Task: estimate the SCAN+rVV10 result for TiCu5 (F-43m).
Answer: calculated bandgap energy 0.00 eV

Task: estimate the vdW-DF-C09 result for HfZrSnSe6 (P312) (-1.5% biaxial strain in the (0001) plane).
Answer: calculated bandgap energy 0.00 eV

Task: estimate the HSE result for InGa3P3Sb (R3m).
Answer: calculated bandgap energy 0.33 eV

Task: estimate the PBEsol+D3(BJ) result for Hg2Ge2Bi3As (C2).
Answer: calculated bandgap energy 0.00 eV

Q: What does LDA (VWN) give for cubic perovskite CsCaCl3?
A: The calculated bandgap energy is 5.01 eV.

Q: What does HSE give for AgAlS2 (P3m1) ((0001)-plane biaxial strain: +1.5%)?
A: The calculated bandgap energy is 2.90 eV.
Experiment gives unstrained AgAlS2 (I-42d) a band gap of 3.13 eV (single crystal, room-temperature gap).

Task: estimate the HSE result for wurtzite-kesterite Ag2ZnSnS4.
Answer: calculated bandgap energy 1.77 eV

Q: What does WC give for tetragonal scheelite BiVO4?
A: The calculated bandgap energy is 1.97 eV.